Computed values

Within TPSS, AgGaSe2 in P-4m2 is found to have an E$_{form}$ of -0.4 eV/atom. Experimentally, AgGaSe2 (I-42d) has a formation enthalpy of -239.4 kJ/mol (298 K, EMF). hexagonal MoNi$_{3}$ intermetallic in P6$_{3}$/mmc was studied in PBEsol, where its density of electronic states g(E) within roughly 0.4 eV on either side of the Fermi level equals 1.077 states/eV per atom. Within PBEsol, CuInSeS in Pmm2 (3 + 3 superlattice) is found to have a volume of 22 Å³/atom. Within LDA, rhombohedral CaPbTl$_{2}$Se$_{2}$Br$_{2}$ in R3m (superlattice, 1/1 stacking) is found to have a calculated energy band gap of 1.0 eV. 2H-elemental silver was studied in HSE06, where its K$_{0}$ equals 88 GPa. As measured, Ag (fcc, Fm-3m) has a bulk modulus of 100 GPa. tetragonal NbPd$_{4}$ intermetallic in I4/m was studied in PET-OMAD-S (machine-learned potential), where its E$_{form}$ equals -0.4 eV/atom. Ir2Ni4Al2C in P4/mmm was studied in r2SCAN, where its R at 589 nm equals 57.82 %, its refractive index at 589 nm equals 2.757, its extinction coefficient at 589 nm equals 3.468, its refractive index at 193 nm equals 2.041 and its extinction coefficient at 193 nm equals 1.732. tetragonal LaPd$_{2}$SbAs in P4/nmm was studied in PBEsol, where its E$_{form}$ equals -1.0 eV/atom. Within MS1, orthorhombic Al$_{2}$Ga$_{2}$N$_{2}$PAs in Amm2 (superlattice, 1/1 stacking) is found to have a volume of 16 Å³/atom. orthorhombic yttrium diselenide in Immm was studied in r²SCAN-L, where its refractive index at 193 nm equals 1.763 and its extinction coefficient at 193 nm equals 2.187. Within PBEsol, GdCu2 in Imma is found to have an E$_{form}$ of -0.2 eV/atom. orthorhombic zirconium titanate in Pmma (superlattice, 2/2 stacking) was studied in HSE06+BSE, where its lowest direct exciton binding energy equals 0.503 eV and its refractive index n at 589 nm with electron-hole interaction equals 2.465. In the lab, ZrTiO4 (Pbcn) shows a refractive index of 2.2 (film, at 500 nm). tetragonal strontium magnesium selenide Sr$_{3}$MgSe$_{4}$ in P4/mmm was studied in r2SCAN, where its orientationally averaged effective hole mass (harmonic average) equals 0.501 m0. monoclinic cesium nickel rhodium sulfide Cs$_{2}$NiRhS$_{4}$ in P2/m (superlattice, 3/3 stacking) was studied in PBEsol, where its density of electronic states g(E) within roughly 0.4 eV on either side of the Fermi level equals 0.387 states/eV per atom, its spin polarisation in the vicinity of the Fermi level equals 41.46 % and its maximum local spin moment equals 0.641 Bohr magnetons. rhombohedral zinc cadmium selenide ZnCdSe$_{2}$ in R3m (superlattice, 1/1 stacking) was studied in Stillinger-Weber (force field), where its K$_{0}$ equals 60 GPa. Within PET-MAD-S 1.6 (machine-learned potential), Sr2Ag2AsBi in P3m1 is found to have an E$_{form}$ of -0.8 eV/atom. Within r2SCAN, monoclinic YScC$_{3}$N$_{6}$ in P2$_{1}$/m (superlattice, 2/2 stacking) is found to have an electron effective mass m* of 0.95 m0. Within r²SCAN+rVV10, an isolated sheet of PbAt$_{2}$ (parallel bilayer, At-on-Pb stacking) is found to have an electron affinity (EA) of 3.8 eV. Within PBEsol, SnSb in Pmna (2 + 2 superlattice) is found to have a volume of 28 Å³/atom. Experimentally, SnSb (Fm-3m) has a volume of 28.79 Å³/atom (diffraction). monoclinic Pt$_{2}$Cu$_{3}$Au$_{3}$ intermetallic in P2/m (superlattice, 1/1 stacking) was studied in EAM (force field), where its K$_{0}$ equals 164 GPa. Within LDA, tetragonal Nb$_{2}$Fe intermetallic in I4/mcm is found to have a density of electronic states g(E) within roughly 0.4 eV on either side of the Fermi level of 1.185 states/eV per atom. Within PBEsol, trigonal palladium platinum telluride PdPtTe$_{2}$ in P$\bar{3}$m1 (superlattice, 1/1 stacking) is found to have a volume of 21 Å³/atom. Within mBEEF, monoclinic Sr$_{4}$BiSbBr$_{2}$ in P2$_{1}$/m (superlattice, 2/2 stacking) (remark: doubtful: it includes the strain energy of another functional's geometry) is found to have an E$_{form}$ of -1.6 eV/atom. cubic Ti$_{6}$AgAu intermetallic in F4$_{1}$32 (superlattice, 2/2 stacking) was studied in rSCAN, where its density of electronic states g(E) within roughly 0.4 eV on either side of the Fermi level equals 1.085 states/eV per atom.